Simulation summary

According to r²SCAN, Cs₂SrTa₂O₇ (space group #139) has a ΔHf of -2.96 eV per atom.
At the r²SCAN level, Ho₃RhO₆ (space group #148) (remark: 4f moments left out) shows a magnetization M of 0.00 μ_B/atom.
At the r²SCAN level, a (0001)-oriented RbLa₂Se₃ surface (space group #194) shows a vacuum work function of 1.52 eV.
According to r2SCAN+U, a (101)-oriented Gd₂W₂O₉ surface (space group #14) has a surface energy per unit area of 0.91 J m-2.
According to r²SCAN, SrRhPtSn₂ (space group #129) has a volume per atom of 22.6 Å³ per atom.
According to band alignment in G0W0 (on r2SCAN's bands), the (21-34) surface of Sr3MoO6 (space group R-3) (remark: about 0.5 eV less on a face of like energy) has an E_vac − E_VBM (G0W0, lowest-energy surface) of 6.07 eV and an EA (G0W0) of 1.59 eV.
At the HSE level, Gd₈GaAl₇O₂₄ (space group #2) shows a computed band gap of 6.95 eV.
At the rev-vdW-DF2 level, Ge₂Te₃ (space group #162) shows a magnetization M of 0.00 μ_B/atom.
According to r2SCAN+rVV10, TlYTe₄ (space group #125) has a volume per atom of 32.9 Å³ per atom.
At the r²SCAN level, NaCu2Al3 (space group P6/mmm) shows a bulk elastic modulus of 77 GPa.
At the r²SCAN level, bcc Ta shows a volume per atom of 18.0 Å³ per atom. Experiment gives it a volume of 18.06 Å³/atom (diffraction).
At the RPBE level, Zr₁₀ReSb₅ (space group #97) (remark: −2.86 eV on another face) shows a nitrogen adsorption energy calculated with the RPBE functional of -2.34 eV.
At the r²SCAN level, the point defect Alᵢ in Hf₃AlC₂ MAX phase shows an E_bind (single Al interstitial) of 0.30 eV, an insertion voltage V_ins (one Al atom added) of 0.10 V, a change in cell volume induced by one extra aluminum atom of 6.9 Å^3 and a change in total magnetic moment of the cell on adding one Al atom of 0.00 μ_B.
According to r²SCAN, Pd₄Al₃Si (space group #146) has a computed band gap of 0.00 eV.
At the r2SCAN+rVV10 level, a (310)-oriented Sc₂Au₂Sn surface (space group #127) shows a vacuum work function of 4.20 eV.
At the r²SCAN level, cubic Laves phase YRh₂ shows a ρ of 9.29 g cm⁻³, an energy above the lowest-energy combination of other phases of -84 meV atom⁻¹, a cohesive energy per atom of 5.77 eV per atom and an electronic DOS g(EF) of 0.48 per eV per atom.